Computed values

As measured, Fe (bcc, Im-3m) has a work function of 4.68 eV (He I UPS). When a (0001)-oriented surface of elemental iron [R$\bar{3}$m, no. 166] (3.9 Å film) is calculated with BEEF-vdW, the work function is 5.2 eV.

When a (010)-oriented surface of Au$_5$Cu [Amm2, no. 38] (7.1 Å film) is calculated with DFT-r2SCAN, the work function is 4.9 eV.

We ran DFT-PBEsol on a (110)-oriented surface of CoNiCuAl [F$\bar{4}$3m, no. 216] (4.0 Å film) and found that its work function is 4.7 eV.

We ran DFT-HSE06 on a (10$\bar{1}$0)-oriented surface of Cu$_5$Al [P$\bar{6}$2m, no. 189] (11.5 Å film) (remark: doubtful) and found that its work function is 4.3 eV.

We ran r2SCAN+D3(BJ)-ATM+SOC on the (110) surface of TaRu5Si4 [P4/mmm] (8.2 Å film) and found that its work function is 4.8 eV.

When a (100)-oriented surface of CoPdNi$_2$ [I$\bar{4}$m2, no. 119] (8.9 Å film) is calculated with rMS-RPBEl, the work function is 4.6 eV.

We ran HSE03 on a (001)-oriented surface of NbRh [P2/m, no. 10] (11.3 Å film) and found that its work function is 4.3 eV.

We ran DFT-r2SCAN on a (001) slab of BaNiSi (about 8 Å thick (on the ordered crystal's own axes), with Ge for the outermost Si) and found that its work function is 4.1 eV.

When a (100)-oriented surface of Sr$_2$SnSb$_2$ [P4/mbm, no. 127] (4.1 Å film) is calculated with r2SCAN+SOC, the work function is 3.7 eV.

We ran DFT-r2SCAN on a (11$\bar{2}$0)-oriented surface of CaLaPd$_4$Ge$_2$ [P$\bar{6}$m2, no. 187] (10.9 Å film) and found that its work function is 3.7 eV.

When a (100) slab of SrPd$_2$Sb$_2$ (about 14 Å thick) is calculated with DFT-HSE06, the work function is 4.1 eV.

We ran r2SCAN+rVV10 on a (10$\bar{1}$1)-oriented surface of W$_7$Ni$_6$ [R$\bar{3}$m, no. 166] (12.2 Å film) and found that its work function is 4.7 eV.

We ran SOGGA on a (101) film of Ta5Nb2 (about 10 Å thick ({710} on the underlying cubic axes)) and found that its work function is 3.8 eV.

When a (100) slab of V$_4$N$_3$ (about 8 Å thick, with Nb for the outermost V) is calculated with DFT-HSE06, the work function is 3.8 eV.

We ran DFT-PBEsol on a (11$\bar{2}$0)-oriented surface of Ti$_4$SiC$_2$Sb [P$\bar{6}$m2, no. 187] (7.8 Å film) and found that its work function is 3.8 eV.

We ran DFT-r2SCAN on the (110) surface of Sc3Pd2 [P4/mmm] (6.9 Å film) and found that its work function is 3.5 eV.

When the (110) surface of SrLa4Se5 [I4/mmm] (6.0 Å film) is calculated with HSEsol, the work function is 2.5 eV.

We ran DFT-r2SCAN on the (001) surface of CeAgSi2 [Cmcm] (4.1 Å film) (remark: doubtful) and found that its work function is 4.0 eV.

We ran DFT-PBEsol on a (100)-oriented surface of LaCoGeN [P4/nmm, no. 129] (5.7 Å film) and found that its work function is 3.3 eV.

We ran vdW-DF3-opt1 on a (100)-oriented surface of Ti$_2$Ga$_3$ [P4/m, no. 83] (21.7 Å film) and found that its work function is 4.2 eV.

When a (110)-oriented surface of IrGe$_2$ [Fm$\bar{3}$m, no. 225] (12.5 Å film) is calculated with r2SCAN+SOC, the work function is 4.7 eV.

When a (110)-oriented surface of Sc$_5$Ru$_4$Au [P4/mmm, no. 123] (4.5 Å film) is calculated with DFT (LDA), the work function is 3.1 eV.

We ran DFT-HSE06 on a (11$\bar{2}$0)-oriented surface of LaSc$_2$NO$_2$ [P$\bar{3}$m1, no. 164] (8.0 Å film) and found that its work function is 2.5 eV.

We ran r2SCAN+D3(BJ) on a sheet of Hf2TiSe4Te2 [C2/m] (1 layer) and found that its work function is 5.1 eV.